Formula  Space group  System  Theory  Remark  Result  observed
tetragonal Y2Ge2O7  -  -  r²SCAN  -  shear modulus of elasticity 61 GPa; Young's modulus E 161 GPa  -
cubic Mn2FeSi  F-43m, #216  -  GGA-PBEsol  -  bulk modulus B 267 GPa  -
orthorhombic MgTa2N4  Cmcm, #63  Fe_i  r²SCAN  -  relaxation volume Ω_rel of an interstitial iron atom 11.1 Å^3; change in total magnetic moment of the cell on adding one Fe atom 2.63 μ_B  -
Hf2BBi  P63/mmc  interstitial Al  r²SCAN  -  relaxation volume Ω_rel of an interstitial aluminum atom 19.7 Å^3; change in total magnetic moment of the cell on adding one Al atom 0.00 μ_B  -
rhombohedral ordered Bi2Te1.5S1.5  R3m, #160  -  r2SCAN+rVV10  -  volume 30.3 Å^3/atom  -
antifluorite K2O  Fm-3m, #225  -  derived from r2SCAN, and from the RPA on the lowest face (on RPBE's orbitals, with r2SCAN's relaxation)  -  Griffith critical stress intensity factor from the random-phase approximation 0.14 MPa √m  -
monoclinic Cs8Hg7MnH8F48  Cm, #8  -  r²SCAN  the magnetic order is undecided  site magnetic moment (max.) 2.40 μ_B; magnetization 0.03 T; energy advantage of parallel spin alignment over the best alternative arrangement 0.0 meV per magnetic atom  -
monoclinic Pb2CdO2Cl2  C2/m, #12  -  r2SCAN+rVV10  -  shear modulus of elasticity 16 GPa; Young's modulus E 42 GPa  -
tetragonal Hf2ZrSi2  P4/mbm, #127  -  r²SCAN  -  energy of fluorine adsorption with the regularized-restored SCAN (r²SCAN) functional -2.829 eV  -
MgBeSn2P4  I-4  Cu on Mg's site  the study of a defect (r2SCAN, along one configuration coordinate)  -  FWHM of the defect emission band at 300 K 0.21 eV; HR factor of the defect 3.9  -
HfGa2  I41/amd  (118) surface  r²SCAN  -  vacuum work function 4.23 eV  -
Ga4As3P  P-43m  -  r2SCAN+rVV10  -  volume 21.9 Å^3/atom  -
monoclinic Lu5S2  C2/c, #15  -  r²SCAN  -  shear modulus of elasticity 27 GPa; Young's modulus E 72 GPa  -
orthorhombic Na3AlP2  Ibam, #72  -  r²SCAN  -  volume 22.3 Å^3/atom  volume = 22.63 Å³/atom (diffraction)
monoclinic SrAl4O7  C2/c, #15  Fe_Al  r2SCAN, against HSE06's band edges  -  depth of the donor charge transition level from the CBM 4.92 eV; acceptor energy level E_A measured from the top of the valence band 3.93 eV; energy separation between the deepest defect level and the nearest band edge 1.61 eV  -
SrPdCd2  Cmcm  (010) surface  r²SCAN  -  vacuum work function 2.65 eV  -